DFT results

Q: What does HISS give for β-hafnium molybdate (C2/c, monoclinic)?
A: The volume is 12.8 Å³ per atom.

Q: What does LDA give for tetragonal CdPbS$_2$ (P4/mmm, tetragonal)?
A: The volume is 22.0 Å³ per atom.

Q: What does PBEsol give for Ba2Zn2BiSbF2 (P4mm)?
A: The energy of formation is -1.76 eV per atom.

Q: What does r2SCAN give for hexagonal Rh$_3$Cd (P6$_3$/mmc, hexagonal) (remark: doubtful)?
A: The density of states within about 0.2 eV of the Fermi level is 1.175 states/eV per atom.

Q: What does MACE-MPA-0 (machine-learned potential) give for monoclinic Al$_2$Cu$_2$S$_2$TeSe (Cm, monoclinic)?
A: The energy of formation is -0.50 eV per atom.

Q: What does PBEsol give for monoclinic Rb$_4$Pt$_2$S$_2$TeSe (Cm, monoclinic)?
A: The mean distance from the Rb site to its first shell of neighbours is 3.579 Å.

Q: What does WC give for trigonal Mg$_2$BeP$_2$ (P3m1, trigonal) (remark: doubtful: the result may owe much to the strain of another method's geometry)?
A: The computed smallest direct gap is 1.883 eV.

Task: estimate the SevenNet-0 (machine-learned potential) result for cubic V$_6$RuPd (Pm$\bar{3}$, cubic).
Answer: bulk modulus 201 GPa

Task: estimate the LDA result for cubic LiMoOsAl (F$\bar{4}$3m, cubic) (biaxially strained by +2.4% in the (001) plane).
Answer: computed band gap 0.00 eV

Task: estimate the vdW-DF2 result for Ba3PtN (Pm-3m).
Answer: volume 33.8 Å³ per atom

Task: estimate the HSE06 result for tetragonal Zn$_2$SnPbSb$_4$ (I$\bar{4}$, tetragonal).
Answer: volume 32.4 Å³ per atom

Q: What does MACE-MPA-0 (machine-learned potential) give for tetragonal HfNi$_4$ (I4/m, tetragonal)?
A: The bulk modulus is 151 GPa.

Task: estimate the PBEsol result for KLiPtF6 (P312).
Answer: elastic constant C33 39.67 GPa, elastic constant C44 14.58 GPa, Poisson's ratio (Hill average) 0.305, longitudinal speed of sound in a polycrystal 3.237 km/s, transverse speed of sound in a polycrystal 1.714 km/s and elastic Debye temperature 229.0 K

Q: What does PET-OMAD-S (machine-learned potential) give for tetragonal Mg$_3$RhCd$_2$ (P4/mmm, tetragonal)?
A: The elastic constant C44 is 47.81 GPa, the Poisson's ratio (Hill average) is 0.291, the longitudinal speed of sound in a polycrystal is 4.212 km/s, the transverse speed of sound in a polycrystal is 2.288 km/s and the elastic Debye temperature is 288.9 K.

Q: What does rev-vdW-DF2 give for 3R-tungsten(IV) sulfide (strained +4.5% in shear between [1$\bar{1}$00] and [11$\bar{2}$0])?
A: The lowest optical phonon at the zone centre (negative if imaginary) is 286.8 cm⁻¹, the mean lattice thermal conductivity at 300 K is 116.8 W/(m K), the lattice thermal conductivity across the c axis at 300 K is 173.7 W/(m K) and the mean lattice thermal conductivity at 300 K with a single isotope of each element is 152.9 W/(m K).
Measurements on unstrained WS2 (P63/mmc) find a thermal conductivity of 53 W/(m K) (bilayer) and a thermal conductivity of 124 W/(m K) (in the basal plane, 295 K).

Task: estimate the SCAN+rVV10 result for cadmium silicon diphosphide chalcopyrite.
Answer: volume 20.9 Å³ per atom

Q: What does HSE06 give for AuZn2Al6 (P-62m)?
A: The computed band gap is 0.00 eV.

Task: estimate the HSE06 result for tetragonal MgBeGe$_2$P$_4$ (I$\bar{4}$, tetragonal) (cell parameters taken from MgBeSi$_2$P$_4$).
Answer: computed smallest direct gap 1.856 eV

Q: What does PET-OMat-S+D3(BJ) (machine-learned potential) give for rhombohedral ordered Rb$_2$Se$_{0.5}$Te$_{0.5}$ (R$\bar{3}$m, rhombohedral) (biaxially strained by -3.6% in the (11$\bar{2}$0) plane)?
A: The volume is 44.6 Å³ per atom.

Task: estimate the SevenNet-0+D3(BJ) (machine-learned potential) result for Ge3Ga3Sb3Se2S (P31m).
Answer: energy of formation -0.27 eV per atom

Task: estimate the MACE-MPA-0+D3(BJ) (machine-learned potential) result for Be2SeTe (I-42d) (+1.5% biaxial strain in the (100) plane).
Answer: volume 19.8 Å³ per atom

Q: What does r2SCAN give for rhombohedral LaInS$_2$ (R$\bar{3}$m, rhombohedral)?
A: The bulk modulus is 42 GPa.

Q: What does MACE-MPA-0 (machine-learned potential) give for HgMn3STe3 (C2)?
A: The shear modulus (Hill average) is 11.44 GPa, the Young's modulus (Hill average) is 31.20 GPa, the Poisson's ratio (Hill average) is 0.364, the longitudinal speed of sound in a polycrystal is 3.216 km/s, the transverse speed of sound in a polycrystal is 1.487 km/s and the elastic Debye temperature is 158.2 K.

Q: What does PBEsol give for tetragonal LaYS$_2$ (P4/mmm, tetragonal)?
A: The elastic Debye temperature is 330.3 K.

Task: estimate the HSE06 result for tetragonal LiNiBr$_4$ (I$\bar{4}$, tetragonal) (remark: not the ground state).
Answer: largest spin moment on one atom 1.824 μB

Q: What does PBEsol give for rhombohedral Ra$_2$LaSbO$_6$ (R$\bar{3}$, rhombohedral)?
A: The volume is 16.4 Å³ per atom.

Task: estimate the LDA result for tetragonal YNiHgGe$_2$ (I$\bar{4}$m2, tetragonal) (biaxially strained by +2.25% in the (001) plane).
Answer: density of states within about 0.2 eV of the Fermi level 0.268 states/eV per atom, energy relative to the unstrained cell 7.332 meV/atom and mean in-plane stress, positive in tension 2.786 GPa

Task: estimate the r2SCAN result for monoclinic In$_4$Sn (C2/m, monoclinic).
Answer: lattice constant a 5.587 Å, lattice constant b 3.490 Å, lattice constant c 13.59 Å, density 7.244 g/cm³, mean distance to the nearest neighbour 3.260 Å and β of the conventional cell 90.52 °

Task: estimate the SCAN result for tetragonal CaCoRuGe$_2$ (I$\bar{4}$m2, tetragonal) (remark: doubtful: it includes the strain energy of another functional's geometry).
Answer: energy of formation -0.54 eV per atom

Q: What does r2SCAN give for γ-TiAl (P4/mmm) (-3% uniaxial strain along [001], other dimensions held)?
A: The mean distance to the nearest neighbour is 2.798 Å, the shortest distance from Al to its first shell of neighbours is 2.798 Å and the longest distance from Al to its first shell of neighbours is 2.814 Å.

Task: estimate the MACE-MPA-0 (machine-learned potential) result for YCuW₂O₈ (P1̄).
Answer: lowest optical phonon at the zone centre (negative if imaginary) 56.82 cm⁻¹

Q: What does PBEsol give for rhombohedral BaIrNiCu (R3m, rhombohedral)?
A: The energy of formation is -0.05 eV per atom.